[DFT-HSE06] Pd2Ge (space group P31m), substitutional Sb impurity at the Ge site (site 2 of 2), 1 in 9 (remark: doubtful: it includes the strain energy of another functional's geometry): substitution energy E_sub = 0.12 eV
[DFT-PBEsol] RuNi4 (110) surface (space group I4/m), 4.0 Å film: E_vac − EF = 4.68 eV
[r²SCAN+SOC] La3Cu (space group Pnma): ΔEf = -0.07 eV atom⁻¹
[BEEF-vdW] ordered Ga0.25Al0.75As (space group I-42m), substitutional Hg impurity at the Al site (site 1 of 2), 1 in 12: theoretical largest spacing between adjacent energy levels near the Fermi level = 0.893 eV, theoretical gap between the highest occupied and lowest unoccupied levels = 0.000 eV; vs observed: undoped Ga0.25Al0.75As (alloy, F-43m): band gap 2.0 eV (300 K, indirect, Schottky barrier photoresponse)
[DFT-r2SCAN] C40 TaSi2 (space group P6422): bulk modulus K = 196 GPa; vs observed: bulk modulus 192.5 GPa (295 K, resonant ultrasound spectroscopy)
[DFT-PBEsol] CsAuClF2 (space group C2/m): bulk modulus K = 10 GPa
[DFT-r2SCAN] orthorhombic copper germanium selenide, substitutional Pt impurity at the Ge site, 1 in 5: substitution energy E_sub = 0.71 eV
[HISS] MgPt2 (space group I41/amd): density of states within about 0.4 eV of the Fermi energy = 0.291 states/eV per atom
[r²SCAN+rVV10] ordered GeSe0.5Te0.5 (space group Pmc21), two-dimensional crystal, 1 layer (remark: doubtful): EA = 3.40 eV
[PBEsol+D3(BJ)] Ba2AuSb (space group Fm-3m), neutral Au antisite on the Sb site, 32-atom cell: highest spin magnetic moment among all atomic sites = 0.046 Bohr magnetons
[WC] Hf3Ge2 (space group P4/mbm), substitutional Co impurity at the Hf site (6-fold site), 8.33% Co: density of states within about 0.4 eV of the Fermi energy = 0.650 states/eV per atom
[DFT-r2SCAN] Rh5Ni (110) surface (space group P4/mmm), 3.8 Å film: surface formation energy = 2.62 J m-2
[DFT-HSE06] hafnium vanadate (HfV2O7) (space group Pa-3), substitutional Cd impurity at the vanadium site, 1 in 8 (remark: doubtful): theoretical largest spacing between adjacent energy levels near the Fermi level = 2.789 eV
[N12] Hf4C3 (space group R-3m) (remark: doubtful: it includes the strain energy of another functional's geometry): ΔEf = -0.85 eV atom⁻¹
[DFT-HSE06] In7Te10 (space group R32): theoretical largest spacing between adjacent energy levels near the Fermi level = 1.720 eV, theoretical gap between the highest occupied and lowest unoccupied levels = 1.720 eV
[DFT-r2SCAN] Nb2Pt (space group P4/nmm): a = 3.349 Å, cell length c = 9.213 Å, density ρ = 12.24 g/cm³, mean nearest-neighbour (NN) spacing = 2.739 Å, mean bond length at the Pt site for 14-fold coordination = 2.977 Å